{"formula": "Ba4MgS5", "sg": "R-3m", "xc": "HSE06", "c13 [GPa]": 34.50, "c33 [GPa]": 80.82, "c44 [GPa]": 32.09, "Poisson's ratio (Voigt–Reuss–Hill average)": 0.319, "longitudinal acoustic velocity (polycrystalline average) [km s⁻¹]": 4.240, "v_t (polycrystal) [km s⁻¹]": 2.185}
{"formula": "Na2CuBi", "sg": "Cmcm", "xc": "HISS", "calculated min. direct gap [eV]": 1.237, "hole conductivity effective mass (directional harmonic mean) [m_e]": 0.401}
{"formula": "Cu3SeF2", "sg": "Immm", "case": "lattice fixed to that of Ag3SeF2", "xc": "r²SCAN", "lowest Γ-point phonon frequency excluding acoustic modes (imaginary reported as negative) [cm^-1]": -59.77}
{"formula": "Fr2Na3Br4Cl", "sg": "C2/m", "xc": "r²SCAN", "E_f [eV atom⁻¹]": -1.96}
{"formula": "Ag2RhCu", "sg": "P4mm", "xc": "optB88-vdW", "E_f [eV atom⁻¹]": 0.13}
{"formula": "PdV", "sg": "Pm-3m", "xc": "PBEsol+DMFT", "calculated band gap E_g [eV]": 0.00}
{"formula": "NiInSn", "sg": "Ima2", "case": "on the lattice of AgInSn", "xc": "r²SCAN", "⟨d_NN⟩ [Å]": 2.798, "average distance from the Ni site to its 10 nearest neighbors [Å]": 2.917}
{"formula": "Ta2Nb", "sg": "I4/mmm", "xc": "LDA", "volume [Å3/atom]": 17.2}
{"formula": "4H-tin disulfide", "sg": "P6_3mc", "case": "external pressure of 6 GPa", "xc": "r2SCAN+D3(BJ)", "lowest Γ-point phonon frequency excluding acoustic modes (imaginary reported as negative) [cm^-1]": 47.65, "mean phonon thermal conductivity κ_ph at a temperature of 300 K [W/(m·K)]": 14.54, "basal-plane (⊥ c) lattice thermal conductivity at room temperature [W/(m·K)]": 18.57, "c-axis component of the lattice thermal conductivity tensor at room temperature [W/(m·K)]": 6.468, "κ_l,avg (300 K, no isotope scattering) [W/(m·K)]": 15.19, "experiment": "SnS2 (P-3m1): thermal conductivity 3.45 W/(m K) (nanostructure, 16 nm, in the basal plane, 295 K, microfabricated thermoelectric measurement platform)"}
{"formula": "BeMn2O8", "sg": "P-3m1", "xc": "optB86b-vdW+U", "volume [Å3/atom]": 12.4}
{"formula": "Ru3CoNi2", "sg": "Pmmm", "case": "lattice fixed to that of Fe3CoNi2", "xc": "r²SCAN", "density of states within about 0.2 eV of the Fermi energy [states/eV per atom]": 0.974, "spin polarization P close to the Fermi level [%]": -7.74, "max. atomic spin moment m_s [μB]": 1.429}
{"formula": "Mg3ZnTe4", "sg": "I-42m", "xc": "r²SCAN", "lowest Γ-point phonon frequency excluding acoustic modes (imaginary reported as negative) [cm^-1]": 58.05, "orientationally averaged electronic relative permittivity ε_r,∞": 5.545, "orientationally averaged refractive index in the long-wavelength limit": 2.355, "linear birefringence (e-ray index minus o-ray index)": 0.002}
{"formula": "Fe6AlGe", "sg": "P4/mmm", "xc": "PBEsol", "remark": "without LO-TO splitting", "highest Γ-point phonon frequency [cm^-1]": 362}
{"formula": "MgAgF4", "sg": "P2_1/c", "xc": "SevenNet-l3i5 (machine-learned potential)", "remark": "doubtful: the cell is unstable against strain in DFT", "G_Hill [GPa]": 19.48, "Young's modulus (Voigt–Reuss–Hill average) [GPa]": 52.90, "Poisson's ratio (Voigt–Reuss–Hill average)": 0.357, "longitudinal acoustic velocity (polycrystalline average) [km s⁻¹]": 4.491, "v_t (polycrystal) [km s⁻¹]": 2.116, "Debye temperature from elastic constants [K]": 299.7}
{"formula": "LaIr2Zn2B", "sg": "P4/mmm", "xc": "PBEsol", "density of states within about 0.2 eV of the Fermi energy [states/eV per atom]": 0.232, "G_Hill [GPa]": 99.61, "Young's modulus (Voigt–Reuss–Hill average) [GPa]": 247.5, "c11 [GPa]": 385.6, "c12 [GPa]": 96.36, "c13 [GPa]": 63.58}
{"formula": "Sc2TaNbGe2", "sg": "P-4m2", "xc": "HSE06", "remark": "without LO-TO splitting", "highest Γ-point phonon frequency [cm^-1]": 254}
{"formula": "cesium", "sg": "R-3m", "xc": "TM", "bulk resistivity × MFP, basal plane [10⁻¹⁶ Ω m²]": 29.35, "ρ_0λ along c [10⁻¹⁶ Ω m²]": 28.75}
{"formula": "magnesium indium selenide", "sg": "P-42m", "xc": "HSE06", "E_f [eV atom⁻¹]": -0.88}
{"formula": "beta-SeO2", "sg": "Pmc21", "case": "+1.6% biaxial strain in the (001) plane", "xc": "GW (G₀W₀@r2SCAN)", "calculated min. direct gap [eV]": 5.743}
{"formula": "Ca6S5Se", "sg": "C2/m", "case": "external pressure of 6 GPa", "xc": "PET-OMAD-S (machine-learned potential)", "volume [Å3/atom]": 20.9}
{"formula": "K3BO3", "sg": "P6_3/m", "xc": "r²SCAN", "electron band mass [m_e]": 0.92}
{"formula": "AlBNAs", "sg": "R3m", "case": "(11-20) plane strained biaxially by -3%, remaining dimensions unchanged", "xc": "PET-OMAD-S (machine-learned potential)", "energy relative to the unstrained structure [meV/atom]": 26.96, "average in-plane normal stress (+ tensile, − compressive) [GPa]": -12.59}
{"formula": "BaAgSi2P3", "sg": "P2_1/m", "xc": "r²SCAN", "remark": "without LO-TO splitting", "highest Γ-point phonon frequency [cm^-1]": 497}
{"formula": "TiPt2Se6", "sg": "P-3m1", "xc": "rev-vdW-DF2", "density of states within about 0.2 eV of the Fermi energy [states/eV per atom]": 0.260}
{"formula": "Ga3AlSb4", "sg": "Amm2", "xc": "r²SCAN", "volume [Å3/atom]": 29.0}
{"formula": "Ti3WNi2", "sg": "P4/mmm", "case": "lattice fixed to that of Ti3WIr2", "xc": "PBEsol+SOC", "density of states within about 0.2 eV of the Fermi energy [states/eV per atom]": 1.228}
{"formula": "Zn2GaAl3O8", "sg": "R-3m", "case": "biaxially strained by -1.2% in the (0001) plane", "xc": "r2SCAN+D4", "volume [Å3/atom]": 9.4}
{"formula": "Na3AuO", "sg": "Pm-3m", "case": "+2% biaxial strain in the (001) plane", "xc": "r²SCAN", "calculated min. direct gap [eV]": 1.334}
{"formula": "Ca4Ag", "sg": "I4/m", "xc": "r²SCAN", "remark": "without LO-TO splitting", "highest Γ-point phonon frequency [cm^-1]": 168}
{"formula": "Nb4Mn", "sg": "I4/m", "xc": "r²SCAN", "density of states within about 0.2 eV of the Fermi energy [states/eV per atom]": 0.875}
{"formula": "Ge7S2SeTe4", "sg": "R3m", "xc": "HSE06", "calculated min. direct gap [eV]": 0.902}
{"formula": "HgZn2S2Te", "sg": "P3m1", "xc": "PBEsol", "volume [Å3/atom]": 24.1}